Calculated properties

## CdTe
AFQMC results
atomisation energy per atom: 2.289 eV atom⁻¹
experimental value: cohesive energy 97 kcal/mol

## Sc2TaZn6 [P6/mmm]
PBEsol results
remark: without LO-TO splitting
ω_max(Γ): 256 1/cm

## OsRb₂O₂F₄ [C2/m, no. 12], +0.75% shear strain between [010] and [100]
r²SCAN results
low-frequency dielectric constant: 7.3

## rhombohedral BiBaO₃, +1.12% shear strain between [1-100] and [0001]
optB88-vdW results
remark: doubtful: the cells may differ in a second way, such as a distortion that only some of them made, so their differences needn't come from the stated change
theoretical minimum vertical band gap: 1.087 eV

## eta-Sn₄Au [Ccce, no. 68]
SevenNet-0 (machine-learned potential) results
atomic volume: 26.5 A^3/atom
experimental value: Sn4Au (Aea2): volume 24.84 Å³/atom (diffraction)

## Al₂Fe₃Ge [P3̄m1, no. 164]
LDA results
theoretical band gap: 0.00 eV

## CaS2 [Immm]
HSE06 results
mass per unit volume: 2.451 g cm⁻³
average nearest-neighbor distance: 2.369 Å
cell parameter a: 5.070 Å
b: 5.095 Å
lattice constant c: 5.465 Å
average distance from the Ca site to its 8 nearest neighbors: 2.936 Å

## MgCd3S3Se [P3m1], at 4 GPa
mTASK results
theoretical minimum vertical band gap: 3.011 eV

## Mg4Mn4Si3Ge [I4mm]
r²SCAN results
remark: not the ground state; doubtful: the cells may be in different spin or electronic states, so their differences needn't come from the stated change
mean density of states in a window of roughly ±0.4 eV centred on EF: 0.516 states/eV per atom
spin polarization near the Fermi level: -14.97 %
largest on-site spin moment: 2.668 μ_B

## Sn₅Ge₂Si₃ [Imm2, no. 44], -1.6% biaxial strain in the (100) plane
GFN1-xTB (tight binding) results
strain energy: 2.792 meV/atom
⟨σ∥⟩ (tension positive): -0.886 GPa

## Sr2IBr3 [P-4m2]
MACE-MPA-0 (machine-learned potential) results
stiffness matrix element C44: 0.44 GPa
Poisson's ratio νH in the Hill approximation: 0.409

## Lu₂AgAsSe₂ [I4̄m2, no. 119]
PBEsol results
Debye temperature ΘD from the average sound velocity: 108.8 K

## Er₂Ba₂O₅ [C2/m, no. 12]
MACE-MPA-0 (machine-learned potential) results
remark: without LO-TO splitting
ω_max(Γ): 500 1/cm

## Al₂NiS₄ [C2/m, no. 12]
HSE06 results
theoretical band gap: 2.44 eV

## In₃CuBa [I4̄m2, no. 119]
MACE-MPA-0 (machine-learned potential) results
formation enthalpy: -0.23 eV atom⁻¹

## CsCN [Pmmn, no. 59]
r²SCAN results
remark: without LO-TO splitting
ω_max(Γ): 2133 1/cm

## Al₂H₅F [C2, no. 5]
LDA results
remark: doubtful: it includes the strain energy of another functional's geometry
excess enthalpy over a mechanical mixture of R3̄c AlH₃ and R3̄c AlF₃: 27.62 meV/atom

## Mg₃S₂Se [Immm, no. 71]
PET-OMAD-S (machine-learned potential) results
atomic volume: 18.3 A^3/atom

## PdHf₂Te₃Se₃ [R3, no. 146]
PBEsol+DMFT results
maximum PM-phase persistent d-shell moment: 0.008 μ_B
largest instantaneous d-shell magnetic moment: 0.875 μ_B

## Mg3V2O8 [Cmce], +1% biaxial strain in the (001) plane, other dimensions held
PBEsol results
lowest ω_opt(Γ) (< 0 if imaginary): 136.6 1/cm
orientationally averaged electronic relative permittivity εr,∞: 3.775
n_avg (long-wavelength limit, mean over directions): 1.943

## PbSc [Cmcm, no. 63]
PBEsol results
atomic volume: 24.5 A^3/atom

## NbPd2Al [P4/mmm], at 2 GPa
r2SCAN+SOC results
mean density of states in a window of roughly ±0.2 eV centred on EF: 0.565 states/eV per atom
average electron speed at the Fermi level: 4.899 10⁵ m/s

## Ti₃Te [Cmcm, no. 63]
r²SCAN results
theoretical band gap: 0.00 eV

## Fe₂YSiP [I4mm, no. 107]
PBEsol results
bulk modulus B: 168 GPa